MACE-MPA-0 (machine-learned potential) predicts that SnZnAg<sub>2</sub>O<sub>4</sub> in C2/m, no. 12 has a G<sub>VRH</sub> of 34.26 GPa, an E<sub>Hill</sub> of 92.76 GPa, a ν<sub>VRH</sub> of 0.354, a longitudinal acoustic velocity (polycrystalline average) of 4.727 km s⁻¹, a transverse sound velocity v<sub>t</sub> of the polycrystalline aggregate of 2.249 km s⁻¹ and a Debye temperature from elastic constants of 310.9 K.

PET-OMat-S (machine-learned potential) predicts that Sn<sub>2</sub>Ag<sub>2</sub>Li<sub>2</sub>SbAs<sub>3</sub> in Fmm2, no. 42 has a G<sub>VRH</sub> of 17.12 GPa, an E<sub>Hill</sub> of 45.47 GPa, a highest zone-center phonon frequency of the computed cell of 275.3 cm⁻¹ and an alloy formation enthalpy from the P-4m2 parent compounds LiAgSnSb<sub>2</sub> and LiAgSnAs<sub>2</sub> of 4.051 meV atom⁻¹.

PET-MAD-S 1.6+D3(BJ) (machine-learned potential) predicts that BiSb3Te6 in Pm has a G<sub>VRH</sub> of 16.27 GPa, an E<sub>Hill</sub> of 40.79 GPa and a ν<sub>VRH</sub> of 0.254. Experiment gives BiSb3Te6 (alloy, R-3m) a shear modulus of 20 GPa (ultrasonic pulse-echo), a Young's modulus of 52 GPa (ultrasonic pulse-echo) and a Poisson's ratio of 0.28 (ultrasonic pulse-echo).

MACE-MPA-0+D3(BJ) (machine-learned potential) predicts that ordered InTe<sub>0.75</sub>S<sub>0.25</sub> in Pm, no. 6 has a G<sub>VRH</sub> of 9.12 GPa, an E<sub>Hill</sub> of 23.28 GPa, a highest zone-center phonon frequency of the computed cell of 241.0 cm⁻¹ and a ν<sub>VRH</sub> of 0.276.

PBE predicts that Zn<sub>3</sub>Hg<sub>3</sub>Se<sub>3</sub>TeS<sub>2</sub> in P31m, no. 157 has a G<sub>VRH</sub> of 18.38 GPa, an E<sub>Hill</sub> of 48.88 GPa, a highest zone-center phonon frequency of the computed cell of 251.1 cm⁻¹, an alloy formation enthalpy from the P3m1 parent compounds HgZnSeTe and HgZnSeS of -5.294 meV atom⁻¹, a ν<sub>VRH</sub> of 0.330 and a longitudinal acoustic velocity (polycrystalline average) of 3.368 km s⁻¹.

PET-OMAD-S (machine-learned potential) predicts that VNbTaN<sub>3</sub> in Amm2, no. 38 has a G<sub>VRH</sub> of 204.8 GPa, an E<sub>Hill</sub> of 502.5 GPa and a ν<sub>VRH</sub> of 0.227.

PET-OMat-S (machine-learned potential) predicts that MoNbTa<sub>2</sub>C<sub>3</sub> in Pm, no. 6 has a G<sub>VRH</sub> of 115.4 GPa, an E<sub>Hill</sub> of 302.3 GPa, a highest zone-center phonon frequency of the computed cell of 684.2 cm⁻¹ and an alloy formation enthalpy from the R3m parent compounds Ta<sub>2</sub>Nb<sub>2</sub>C<sub>3</sub> and Ta<sub>2</sub>Mo<sub>2</sub>C<sub>3</sub> of -1.123 meV atom⁻¹.

PBEsol predicts that VCu<sub>2</sub>LiS<sub>4</sub> in P-42m, no. 111 has a G<sub>VRH</sub> of 13.57 GPa, an E<sub>Hill</sub> of 35.12 GPa, a highest zone-center phonon frequency of the computed cell of 474.6 cm⁻¹ and a ν<sub>VRH</sub> of 0.294.

PET-OMat-S (machine-learned potential) predicts that RhCo<sub>3</sub>Ru<sub>2</sub> in P3m1, no. 156 has a G<sub>VRH</sub> of 122.2 GPa, an E<sub>Hill</sub> of 305.2 GPa and a highest zone-center phonon frequency of the computed cell of 252.6 cm⁻¹.

PET-MAD-S 1.6 (machine-learned potential) gives Mg<sub>2</sub>KCsF<sub>6</sub> in Fm-3m, no. 225 a G<sub>VRH</sub> of 47.34 GPa, an E<sub>Hill</sub> of 115.2 GPa, a highest zone-center phonon frequency of the computed cell of 405.6 cm⁻¹, an alloy formation enthalpy from the Pm-3m parent compounds KMgF<sub>3</sub> and CsMgF<sub>3</sub> of 19.79 meV atom⁻¹, a ν<sub>VRH</sub> of 0.217 and a longitudinal acoustic velocity (polycrystalline average) of 5.696 km s⁻¹.

PET-OMAD-S (machine-learned potential) predicts that ordered Ta<sub>0.5</sub>Nb<sub>0.5</sub>C in P-6m2, no. 187 has a G<sub>VRH</sub> of 119.7 GPa, an E<sub>Hill</sub> of 312.0 GPa, an elastic modulus C<sub>11</sub> of 429.8 GPa, an elastic modulus C<sub>12</sub> of 148.5 GPa, an elastic modulus C<sub>13</sub> of 161.9 GPa and an elastic modulus C<sub>33</sub> of 612.7 GPa.

MACE-MPA-0 (machine-learned potential) predicts that Zn2GeSiN4 in Pc has a G<sub>VRH</sub> of 100.8 GPa and an E<sub>Hill</sub> of 254.9 GPa.

PBEsol predicts that cubic InAs in F-43m, no. 216 (remark: doubtful: the k-mesh, or the interpolation on it, may be too coarse) has a G<sub>VRH</sub> of 18.69 GPa, an E<sub>Hill</sub> of 50.43 GPa, an elastic modulus C<sub>11</sub> of 73.80 GPa, an elastic modulus C<sub>12</sub> of 46.80 GPa, an elastic modulus C<sub>44</sub> of 23.23 GPa and a ν<sub>VRH</sub> of 0.349. In the lab, it shows a shear modulus of 29.5 GPa (isotropic average of measured elastic constants), a Young's modulus of 74 GPa, a C11 of 83.29 GPa (single crystal, 293 K), a C12 of 45.26 GPa, a C44 of 39.59 GPa and a Poisson's ratio of 0.3.

PBEsol predicts that Pb<sub>3</sub>STe<sub>2</sub> in I4/mmm, no. 139 has a G<sub>VRH</sub> of 27.14 GPa, an E<sub>Hill</sub> of 68.40 GPa, an elastic modulus C<sub>11</sub> of 82.38 GPa, an elastic modulus C<sub>12</sub> of 50.24 GPa and an elastic modulus C<sub>13</sub> of 8.94 GPa.

SevenNet-0 (machine-learned potential) predicts that MnNi3Ti2O8 in R-3m has a G<sub>VRH</sub> of 53.40 GPa, an E<sub>Hill</sub> of 143.1 GPa, a highest zone-center phonon frequency of the computed cell of 699.6 cm⁻¹, an alloy formation enthalpy from the Fd-3m parent compounds Ni<sub>2</sub>TiO<sub>4</sub> and Mn<sub>2</sub>TiO<sub>4</sub> of 8.456 meV atom⁻¹, a ν<sub>VRH</sub> of 0.340 and a longitudinal acoustic velocity (polycrystalline average) of 6.689 km s⁻¹.

PET-OMat-S (machine-learned potential) gives VTaFe<sub>2</sub>O<sub>8</sub> in Amm2, no. 38 a G<sub>VRH</sub> of 44.32 GPa, an E<sub>Hill</sub> of 112.2 GPa, a highest zone-center phonon frequency of the computed cell of 910.5 cm⁻¹, an alloy formation enthalpy from the Cmcm parent compounds FeVO<sub>4</sub> and FeTaO<sub>4</sub> of 6.267 meV atom⁻¹, a ν<sub>VRH</sub> of 0.266 and a longitudinal acoustic velocity (polycrystalline average) of 5.256 km s⁻¹.

SevenNet-l3i5 (machine-learned potential) gives NiCoB in Fmmm, no. 69 a G<sub>VRH</sub> of 95.88 GPa and an E<sub>Hill</sub> of 254.4 GPa.

PET-OMAD-S (machine-learned potential) gives InCuSTe in R3m, no. 160 a G<sub>VRH</sub> of 14.73 GPa, an E<sub>Hill</sub> of 40.63 GPa, an elastic modulus C<sub>11</sub> of 80.18 GPa, an elastic modulus C<sub>12</sub> of 50.52 GPa, an elastic modulus C<sub>13</sub> of 39.74 GPa and an elastic modulus C<sub>33</sub> of 85.39 GPa.

MACE-MPA-0 (machine-learned potential) gives CdZnAlGa3O8 in R3m a G<sub>VRH</sub> of 64.41 GPa, an E<sub>Hill</sub> of 170.5 GPa, a highest zone-center phonon frequency of the computed cell of 717.6 cm⁻¹, an alloy formation enthalpy from the F-43m parent compounds CdZnGa<sub>4</sub>O<sub>8</sub> and CdZnAl<sub>4</sub>O<sub>8</sub> of 4.652 meV atom⁻¹, a ν<sub>VRH</sub> of 0.324 and a longitudinal acoustic velocity (polycrystalline average) of 6.529 km s⁻¹.

PET-OMat-S (machine-learned potential) predicts that Ba2SrCo3O6 in C2 has a G<sub>VRH</sub> of 28.26 GPa, an E<sub>Hill</sub> of 76.06 GPa, a highest zone-center phonon frequency of the computed cell of 570.9 cm⁻¹, an alloy formation enthalpy from the P3121 parent compounds BaCoO<sub>2</sub> and SrCoO<sub>2</sub> of 2.105 meV atom⁻¹, a ν<sub>VRH</sub> of 0.346 and a longitudinal acoustic velocity (polycrystalline average) of 4.792 km s⁻¹.

PET-OMAD-S (machine-learned potential) gives ordered Ba<sub>0.5</sub>Sr<sub>0.5</sub> in Pm-3m, no. 221 a G<sub>VRH</sub> of 5.44 GPa, an E<sub>Hill</sub> of 13.79 GPa, an enthalpy of mixing ΔH<sub>mix</sub> with respect to pure Im-3m barium and Im-3m strontium of 1.354 meV atom⁻¹ and a ν<sub>VRH</sub> of 0.269.

SevenNet-l3i5 (machine-learned potential) predicts that AlInO<sub>3</sub> in R3c, no. 161 has a G<sub>VRH</sub> of 91.94 GPa, an E<sub>Hill</sub> of 233.1 GPa, an elastic modulus C<sub>11</sub> of 346.6 GPa, an elastic modulus C<sub>12</sub> of 144.8 GPa, an elastic modulus C<sub>13</sub> of 82.47 GPa and an elastic modulus C<sub>33</sub> of 238.8 GPa.

SevenNet-l3i5 (machine-learned potential) predicts that InAlSc<sub>2</sub>N<sub>4</sub> in Cmmm, no. 65 has a G<sub>VRH</sub> of 117.4 GPa, an E<sub>Hill</sub> of 294.3 GPa, a highest zone-center phonon frequency of the computed cell of 629.7 cm⁻¹ and an alloy formation enthalpy from the Cmmm parent compounds Sc<sub>3</sub>InN<sub>4</sub> and Al<sub>3</sub>InN<sub>4</sub> of 15.09 meV atom⁻¹.

rVV10 gives ordered Sn<sub>0.5</sub>Ge<sub>0.5</sub>O<sub>2</sub> in Cmmm, no. 65 a G<sub>VRH</sub> of 93.68 GPa and an E<sub>Hill</sub> of 240.9 GPa.